Computed values

Compound, Symmetry, Case, Functional, Remark, ΔHf [eV atom⁻¹], measured
chalcopyrite AgGaS2, -, -, LAK, -, -0.73, "formation enthalpy -302.8 kJ/mol (298 K, EMF)"
tetragonal PtS, -, -, "r²SCAN+rVV10, corrected for spin-orbit coupling", -, -0.49, "formation enthalpy -19.7 kcal/mol, or -0.427 eV/atom (298 K)"
chalcopyrite ZnGeAs2, I-42d, -, MS2, -, -0.16, formation enthalpy -73.2 kJ/mol
KF, "Fm-3m, cubic", -, optB86b-vdW, -, -2.88, "formation enthalpy -567 kJ/mol (298.15 K, National Bureau of Standards evaluated thermochemical data)"
CaWO4, "I4_1/a, tetragonal", -, rVV10, -, -2.87, "formation enthalpy -1645.2 kJ/mol (scheelite, 298 K)"
Na2O2, P-62m, -, SCAN, -, -1.24, "formation enthalpy -510.9 kJ/mol, or -1.324 eV/atom (298 K)"
β-CdTeO3, -, -, HSE, -, -1.09, CdTeO3 (amorphous): formation enthalpy -618 kJ/mol
Ag6Mo10O33, P-1, -, HSE, it relaxed far from the starting structure, -1.57, -
Na2Ga2GeS6, Fdd2, -, revPBE+D3, -, -0.88, -
delafossite CoPdO2, -, -, vdW-DF3-opt2, -, -1.02, -
TlAgTe2, "I-4m2, tetragonal", -, r²SCAN0, -, -0.03, "formation enthalpy -71.51 kJ/mol (298 K, EMF)"
HgCdSBr, "Cmmm, orthorhombic", -, revPBE, -, -0.46, -
CdI2-type MgI2, -, geometry from r2SCAN plus rVV10 nonlocal correlation, RPA, -, -1.29, "formation enthalpy -364 kJ/mol, or -1.26 eV/atom (trigonal)"
Cs2HgSe2, Pbam, -, HSE, -, -1.00, -
Zr2Ag, "I4/mmm, tetragonal", -, OFR2, -, -0.12, -
Ti2SnC MAX phase, -, -, HSE, -, -0.81, -